formula & space group & functional & bulk modulus [GPa] & experiment \\
\hline
Na$_2$KBN$_2$ & I4/mmm, #139 & PET-OMat-S (machine-learned potential) & 43 & - \\
GePb$_7$C$_7$Sn & P3m1, #156 & MACE-MPA-0 (machine-learned potential) & 67 & - \\
Co3PtTe4 & P2/m & MACE-MPA-0 (machine-learned potential) & 96 & - \\
InTe & P63/mmc & r²SCAN+D3(BJ) & 23 & InTe (I4/mcm): bulk modulus 28.7 GPa (high-pressure diffraction) \\
Ti$_6$ZrN$_7$ & C2/m, #12 & GFN1-xTB (tight binding) & 230 & - \\
BGaAlSb$_3$ & P3m1, #156 & PET-MAD-S 1.6 (machine-learned potential) & 60 & - \\
hexagonal-diamond Ge & P63/mmc & PW91 & 59 & Ge (Fd-3m): bulk modulus 77.2 GPa (isothermal) \\
InCoNb$_2$S$_2$ & Pm, #6 & PET-OMat-S (machine-learned potential) & 134 & - \\
Pb$_3$SnTe$_4$ & R3m, #160 & PET-OMat-S (machine-learned potential) & 30 & - \\
pyrochlore TaAgO$_3$ & - & r2SCAN meta-GGA & 143 & - \\
MoNb$_3$O$_8$ & Cmmm, #65 & PET-OMat-S (machine-learned potential) & 195 & - \\
Si$_5$C$_3$Ge$_2$ & P3m1, #156 & SevenNet-l3i5 (machine-learned potential) & 96 & - \\